DFT (r2SCAN) run on Ag₄CuInSn₂ (Pm), (010) in-plane biaxial strain of -3% finished: a = 5.655 angstrom, cell parameter along the b axis = 4.729 angstrom, lattice parameter c = 5.701 angstrom, density = 9.228 g cm⁻³, avg. NN distance rNN = 2.773 angstrom, distance from copper to the closest atom in its first coordination shell = 2.680 angstrom
DFT (PBE) run on MnFeNi₂ (Pmmm), under uniaxial strain of -3.6% in the [001] direction finished: a = 2.603 angstrom, cell parameter along the b axis = 3.524 angstrom, lattice parameter c = 5.078 angstrom, density = 8.134 g cm⁻³, avg. NN distance rNN = 2.518 angstrom, distance from nickel to the closest atom in its first coordination shell = 2.505 angstrom
PBE+D3(BJ) run on VMoS₂Se₂ (P6̄m2), at 4.5 GPa finished: a = 3.161 angstrom, lattice parameter c = 11.74 angstrom, density = 6.029 g cm⁻³, avg. NN distance rNN = 2.417 angstrom, distance from selenium to the closest atom in its first coordination shell = 2.438 angstrom, longest Se–X distance (X = first-shell neighbor) = 2.438 angstrom
DFT (PBEsol) run on Cu₂CdSnO₄ (P3̄m1), (0001) in-plane biaxial strain of +0.75% finished: a = 3.437 angstrom, lattice parameter c = 11.42 angstrom, density = 5.999 g cm⁻³, avg. NN distance rNN = 1.900 angstrom, distance from oxygen to the closest atom in its first coordination shell = 1.752 angstrom, longest O–X distance (X = first-shell neighbor) = 1.847 angstrom
PBE+D3(BJ) run on WSSe (R3m) finished: a = 3.220 angstrom, lattice parameter c = 18.55 angstrom, density = 8.820 g cm⁻³, avg. NN distance rNN = 2.452 angstrom, distance from tungsten to the closest atom in its first coordination shell = 2.412 angstrom, longest W–X distance (X = first-shell neighbor) = 2.533 angstrom
DFT (PBEsol) run on Rh₅B₄ (P6₃/mmc) finished: a = 3.319 angstrom, lattice parameter c = 20.15 angstrom, density = 9.637 g cm⁻³, avg. NN distance rNN = 2.122 angstrom, distance from boron to the closest atom in its first coordination shell = 2.069 angstrom, longest B–X distance (X = first-shell neighbor) = 2.282 angstrom; vs experiment: a = 3.306, c = 20.394 Å (diffraction), density 9.6 g/cm³ (hexagonal, theoretical density from lattice)
DFT (PBE) run on LaPb₂NbO₆ (Amm2) finished: a = 8.045 angstrom, cell parameter along the b axis = 6.575 angstrom, lattice parameter c = 7.062 angstrom, density = 6.599 g cm⁻³, avg. NN distance rNN = 2.086 angstrom
DFT-LDA run on SrCaZrTiO6 (I-4) finished: a = 5.477 angstrom, lattice parameter c = 7.987 angstrom, density = 5.029 g cm⁻³, avg. NN distance rNN = 2.056 angstrom, distance from titanium to the closest atom in its first coordination shell = 1.938 angstrom, longest Ti–X distance (X = first-shell neighbor) = 1.940 angstrom
DFT (PBE) run on BaTiO3 (Amm2), -2.4% uniaxial strain along [100] finished: a = 3.886 angstrom, cell parameter along the b axis = 5.880 angstrom, lattice parameter c = 5.951 angstrom, density = 5.694 g cm⁻³, avg. NN distance rNN = 2.054 angstrom, distance from barium to the closest atom in its first coordination shell = 2.781 angstrom; vs experiment: BaTiO3 (Amm2): a = 3.99, b = 5.669, c = 5.682 Å (diffraction, on the paper's own axes); unstrained BaTiO3 (P4mm): density 5.9 g/cm³
PBE+D3(BJ) run on indium(II) sulfide (C2/m), at 1.5 GPa (remark: doubtful: a label or description may not fit the structure that was computed) finished: a = 11.77 angstrom, cell parameter along the b axis = 3.930 angstrom, lattice parameter c = 3.930 angstrom
DFT (r2SCAN) run on ScLaBiFeO₆ (R3), under uniaxial strain of +1.5% in the [0001] direction (remark: not the ground state) finished: a = 5.668 angstrom, lattice parameter c = 14.08 angstrom, density = 6.926 g cm⁻³, avg. NN distance rNN = 2.082 angstrom, distance from scandium to the closest atom in its first coordination shell = 2.077 angstrom, longest Sc–X distance (X = first-shell neighbor) = 2.122 angstrom
DFT (PBE) run on β-elemental tin, (001) in-plane biaxial strain of +2% finished: a = 6.050 angstrom, lattice parameter c = 3.184 angstrom, density = 6.765 g cm⁻³, avg. NN distance rNN = 3.128 angstrom, distance from tin to the closest atom in its first coordination shell = 3.128 angstrom, longest Sn–X distance (X = first-shell neighbor) = 3.184 angstrom; vs experiment: unstrained Sn (I41/amd): density 7.2984 g/cm³ (293 K); unstrained Sn (beta-Sn, tetragonal, I41/amd): a = 5.83, c = 3.182 Å (powder, XRD)
DFT (PBE) run on Zr₃Ti₃MoN₇ (Cm) finished: a = 9.864 angstrom, cell parameter along the b axis = 4.436 angstrom, lattice parameter c = 7.006 angstrom, density = 6.695 g cm⁻³, avg. NN distance rNN = 2.154 angstrom, conventional unit-cell parameter β = 98.42 degrees
DFT (PBEsol) run on paraelectric lithium metaniobate (R3̄c), at 12 GPa finished: a = 5.074 angstrom, lattice parameter c = 13.32 angstrom, density = 4.961 g cm⁻³, avg. NN distance rNN = 1.890 angstrom, distance from niobium to the closest atom in its first coordination shell = 1.954 angstrom, longest Nb–X distance (X = first-shell neighbor) = 1.954 angstrom; vs experiment: LiNbO3 (R-3c) at ambient pressure: a = 5.138, c = 13.499 Å (diffraction); LiNbO3 (trigonal 3m, R3c) at ambient pressure: density 4.64 g/cm³ (single crystal)
DFT (PBE) run on Sr₂TiNbO₆ (P4/mmm) finished: a = 4.007 angstrom, lattice parameter c = 8.004 angstrom, density = 5.324 g cm⁻³, avg. NN distance rNN = 2.147 angstrom, distance from titanium to the closest atom in its first coordination shell = 1.990 angstrom, longest Ti–X distance (X = first-shell neighbor) = 2.003 angstrom
DFT (PBEsol) run on GeSi4 (R3m), -1.5% biaxial strain in the (0001) plane finished: a = 3.815 angstrom, lattice parameter c = 47.71 angstrom, density = 3.065 g cm⁻³, avg. NN distance rNN = 2.345 angstrom, distance from silicon to the closest atom in its first coordination shell = 2.340 angstrom, longest Si–X distance (X = first-shell neighbor) = 2.396 angstrom